Bi2S3, sheet, +2.4% biaxial strain in its plane by DFT-PBE => ionization energy 6.5 eV
cubic CsPbCl3 in Pm-3m by HSE06@PBE => theoretical E_g 2.8 eV
half-Heusler TiPtSn, ε_biax = -3% in the (001) plane by CHGNet 0.3.0 (machine-learned potential) => ΔE vs. the undeformed cell 5.202 meV per atom, mean in-plane stress (negative in compression) -1.492 GPa
ordered WS1.5Se0.5 in P3m1, #156, ε_biax = +0.5% in the (0001) plane by GFN1-xTB (tight binding) => ΔE vs. the undeformed cell 0.619 meV per atom, mean in-plane stress (negative in compression) 1.124 GPa
ordered OsGe0.25Si0.75 in R3, #146, ε_biax = -3% in the (11-20) plane by mBJ (remark: doubtful) => effective mass of electrons 0.89 mₑ
Cs4WTeO6 in P3 by DFT-PBE => V/N 29 Å³/atom
Na4AgAlSn2 in C2/m, #12 by DFT-PBEsol => formation energy per atom -0.1 eV per atom
GaAl2N3 in P3m1, +3% shear strain between [11-20] and [1-100] by HSE06@PBE => theoretical min. direct gap 4.223 eV [expt.: GaAl2N3 (alloy, P63mc): band gap 4.87 eV (film, optical transmittance and reflectance)]
ZrGeSi4N8 in Pm, #6 by DFT-PBE => effective mass of electrons 0.66 mₑ
tantalum (Ta) in Fm-3m, #225 by DFT-PBE => near-Fermi-level density of states (DOS, window half-width ≈ 0.2 eV) 1.194 states/eV per atom, ⟨v_F⟩ 5.734 10⁵ m/s
niobium phosphide (NbP) in F-43m, #216 by DFT-PBE => formation energy per atom -0.1 eV per atom
CSi2O6 in C222, #21 by HSE06@PBE => theoretical min. direct gap 7.964 eV
LaFeO3 in Pnma, +2.25% biaxial strain in the (010) plane, other dimensions held by DFT-PBEsol => ⟨d_NN⟩ 2.061 Å, shortest Fe nearest-neighbour distance 1.940 Å, distance from Fe to its farthest first-shell neighbor 1.985 Å
Cs2AgYCl6 in Fm-3m, #225 by PBE0@PBE => theoretical E_g 6.3 eV
SnBi in R-3m, #166 by DFT-r2SCAN => V/N 30 Å³/atom
LiCuAg6O4 in C2, #5, ε_biax = +2% in the (010) plane by DFT-PBE => ΔE vs. the undeformed cell 2.635 meV per atom, mean in-plane stress (negative in compression) 1.482 GPa
AlMoN2 in P-3m1 by DFT-PBEsol => V/N 9 Å³/atom
Mg4S2SeTe in Cmmm, #65 by PET-OMat-S (machine-learned potential) => V/N 21 Å³/atom
tin dioxide (SnO2) in Fd-3m, #227 by DFT-PBEsol => V/N 29 Å³/atom [expt.: SnO2 (P42/mnm): volume 11.97 Å³/atom (diffraction)]
D023 zirconium trialuminide in I4/mmm, #139, under 6 GPa pressure by DFT-r2SCAN => near-Fermi-level density of states (DOS, window half-width ≈ 0.2 eV) 0.244 states/eV per atom, m.p. 2182 K [expt.: ZrAl3 (I4/mmm) at ambient pressure: melting point 1853 K]
W3TiS6Se2 in P3m1, #156 by DFT-HSE06 => theoretical E_g 0.0 eV
ordered Zr0.5Ti0.5N in P4/mmm, #123 by revTPSS => near-Fermi-level density of states (DOS, window half-width ≈ 0.2 eV) 0.421 states/eV per atom, ⟨v_F⟩ 7.173 10⁵ m/s
InGaAl4N6 in Cm, #8 by DFT-PBE (remark: doubtful: it includes the strain energy of another functional's geometry) => formation energy per atom -0.9 eV per atom
wurtzite ZnO in P63mc, -1.5% biaxial strain in the (0001) plane by MACE-MPA-0 (machine-learned potential) => V/N 12 Å³/atom [expt.: unstrained ZnO (P63mc): volume 11.80 Å³/atom (diffraction)]